DFT results

PBEsol gives In [P6/mmm] an a-axis length of 3.171 Å, a lattice constant c of 3.020 Å, a theoretical density of 7.250 g/cm^3 and an avg. NN distance rNN of 3.020 Å. Experimentally, In (face-centred tetragonal, I4/mmm) has a density of 7.31 g/cm³ (293 K).

PBE predicts that rhombohedral GeSi4Sn2 [R3m] (+0.5% biaxial strain parallel to (0001)) has an a-axis length of 4.123 Å, a lattice constant c of 71.59 Å, a theoretical density of 3.994 g/cm^3, an avg. NN distance rNN of 2.479 Å, a shortest bond length from Sn to its first coordination sphere of 2.565 Å and a largest Sn–ligand distance in the first coordination shell of 2.758 Å.

PBE gives monoclinic NbO5Ta [P2/m] (+0.75% biaxial strain parallel to (001)) an a-axis length of 5.799 Å, a b of 3.628 Å, a lattice constant c of 12.01 Å, a theoretical density of 4.653 g/cm^3, an avg. NN distance rNN of 1.866 Å and a shortest bond length from O to its first coordination sphere of 1.808 Å.

PBEsol gives orthorhombic HfNbSi8Ti2 [Amm2] (+4.5% biaxial strain parallel to (001)) an a-axis length of 7.504 Å, a b of 3.708 Å, a lattice constant c of 13.28 Å, a theoretical density of 5.320 g/cm^3, an avg. NN distance rNN of 2.593 Å and a shortest bond length from Hf to its first coordination sphere of 2.733 Å.

PBE+D3(BJ) predicts that hexagonal MoReSe4 [P-6m2] (under 3 GPa pressure) has an a-axis length of 3.219 Å, a lattice constant c of 12.36 Å, a theoretical density of 8.954 g/cm^3, an avg. NN distance rNN of 2.517 Å, a shortest bond length from Se to its first coordination sphere of 2.514 Å and a largest Se–ligand distance in the first coordination shell of 2.521 Å.

PBEsol predicts that cubic O3PbTi [Pm-3m] (under 2.5 GPa pressure) has an a-axis length of 3.902 Å, a theoretical density of 8.473 g/cm^3, an avg. NN distance rNN of 2.112 Å, a shortest bond length from O to its first coordination sphere of 1.951 Å, a largest O–ligand distance in the first coordination shell of 1.951 Å and a volumetric strain of -1.252 %. Experimentally, O3PbTi (P4mm) at ambient pressure has a density of 7.78 g/cm³ (ceramic). Experimentally, O3PbTi (cubic perovskite, Pm-3m) at ambient pressure has a = 3.96 Å.

PBE gives cubic ordered Al0.75In0.25 [Pm-3m] (+1.5% biaxial strain parallel to (111)) an a-axis length of 4.268 Å, a theoretical density of 4.185 g/cm^3, an avg. NN distance rNN of 2.984 Å, a shortest bond length from In to its first coordination sphere of 2.984 Å, a largest In–ligand distance in the first coordination shell of 3.052 Å and a strain component in the direction normal to (111) of -1.921 %.

PBE predicts that hexagonal Ni5Sc [P6/mmm] has an a-axis length of 4.746 Å, a lattice constant c of 3.964 Å, a theoretical density of 7.268 g/cm^3, an avg. NN distance rNN of 2.446 Å, a shortest bond length from Sc to its first coordination sphere of 2.740 Å and a largest Sc–ligand distance in the first coordination shell of 3.092 Å. Experimentally, it has a = 4.69, c = 3.887 Å (diffraction).

rev-vdW-DF2 gives PbWS2Se2 [P2/m] (-1.6% uniaxial strain along [001]) an a-axis length of 5.688 Å, a b of 3.406 Å, a lattice constant c of 7.161 Å, a theoretical density of 7.394 g/cm^3, an avg. NN distance rNN of 2.521 Å and a shortest bond length from W to its first coordination sphere of 2.426 Å.

PBEsol predicts that rutile-type O2Si (under 4 GPa pressure) has an a-axis length of 4.173 Å, a lattice constant c of 2.672 Å, a theoretical density of 4.288 g/cm^3 and an avg. NN distance rNN of 1.761 Å. As measured, O2Si (stishovite, P42/mnm) at ambient pressure has a = 4.18, c = 2.66 Å (298 K) and a density of 4.287 g/cm³.

PBE+D3(BJ) gives rhombohedral ordered InTe0.125S0.125Se0.75 [R3m] (-3% biaxial strain parallel to (0001)) an a-axis length of 7.856 Å, a lattice constant c of 25.68 Å, a theoretical density of 5.633 g/cm^3, an avg. NN distance rNN of 2.620 Å, a shortest bond length from Te to its first coordination sphere of 2.794 Å and a largest Te–ligand distance in the first coordination shell of 2.794 Å.

PBE predicts that rhombohedral Fe2O6PbZr [R3] (uniaxially strained by -1% along [0001]) has an a-axis length of 5.467 Å, a lattice constant c of 14.16 Å, a theoretical density of 6.880 g/cm^3, an avg. NN distance rNN of 2.028 Å, a shortest bond length from Fe to its first coordination sphere of 1.934 Å and a largest Fe–ligand distance in the first coordination shell of 2.145 Å.

PBE+D3(BJ) predicts that ZnBi2TiO6 [P4mm] has an a-axis length of 5.265 Å, a lattice constant c of 4.893 Å, a theoretical density of 7.679 g/cm^3 and an avg. NN distance rNN of 1.974 Å.

r2SCAN gives InAlSb2 [Amm2] an a-axis length of 5.511 Å, a b of 5.707 Å, a lattice constant c of 6.903 Å, a theoretical density of 5.894 g/cm^3, an avg. NN distance rNN of 2.859 Å and a shortest bond length from In to its first coordination sphere of 2.875 Å.

PBEsol gives rhombohedral BiFe2LaO6 [R32] (-1.6% biaxial strain parallel to (0001)) an a-axis length of 5.374 Å, a lattice constant c of 13.20 Å, a theoretical density of 8.387 g/cm^3, an avg. NN distance rNN of 2.016 Å, a shortest bond length from O to its first coordination sphere of 1.916 Å and a largest O–ligand distance in the first coordination shell of 1.933 Å.

rev-vdW-DF2 gives rhombohedral AlB3Ga2N6 [R3] an a-axis length of 4.924 Å, a lattice constant c of 19.57 Å, a theoretical density of 3.430 g/cm^3, an avg. NN distance rNN of 1.563 Å, a shortest bond length from Ga to its first coordination sphere of 1.781 Å and a largest Ga–ligand distance in the first coordination shell of 1.781 Å.